First-principles data

Task: estimate the r²SCAN result for Mg$_{2}$HfV (space group #129).
Answer: electronic DOS g(E$_{F}$) 0.66 per eV per atom

Task: estimate the r2SCAN+rVV10 result for zinc-blende LiI (space group F-43m).
Answer: atomic volume 32.0 Å3/atom
As measured, LiI (Fm-3m) has a volume of 27.00 Å³/atom (diffraction).

Q: What does r²SCAN give for the (21$\bar{3}$0) surface of WZ aluminium arsenide?
A: The surface energy σ is 0.79 J/m2.

Task: estimate the r2SCAN+rVV10 result for shcherbinaite (divanadium pentoxide).
Answer: shear modulus μ 40 GPa and modulus of elasticity in tension 102 GPa

Task: estimate the r2SCAN+U result for SrTiAsF (space group P4/nmm) (remark: the magnetic order is undecided).
Answer: net magnetization 0.50 Bohr magnetons per atom

Q: What does r2SCAN+rVV10 give for lithium selenoindate (LiInSe$_{2}$) (space group #166)?
A: The heat of formation is -0.99 eV per atom.

Q: What does r²SCAN give for ordered Sn$_{0.25}$Si$_{0.75}$ (space group #10)?
A: The ρ$_{calc}$ is 3.56 g/cm³, the energy relative to competing phases is 65 meV atom⁻¹, the energy of cohesion is 4.25 eV per atom and the electronic DOS g(E$_{F}$) is 0.09 per eV per atom.

Q: What does r2SCAN+rVV10 give for Sn4GeS10 (space group R-3m)?
A: The net magnetization is 0.00 Bohr magnetons per atom.

Task: estimate the r²SCAN result for NiPd$_{2}$O$_{3}$ (space group #62).
Answer: heat of formation -0.76 eV per atom

Q: What does r²SCAN give for the (123) surface of Fe2Pd3CuAl6 (space group Immm)?
A: The workfunction is 4.77 eV.

Q: What does r²SCAN give for cadmium polonide (CdPo) (space group #186)?
A: The shear modulus μ is 11 GPa and the modulus of elasticity in tension is 29 GPa.

Task: estimate the r2SCAN+U result for ZnCo$_{2}$HfO$_{6}$ (space group #5).
Answer: ρ$_{calc}$ 7.14 g/cm³ and energy relative to competing phases 107 meV atom⁻¹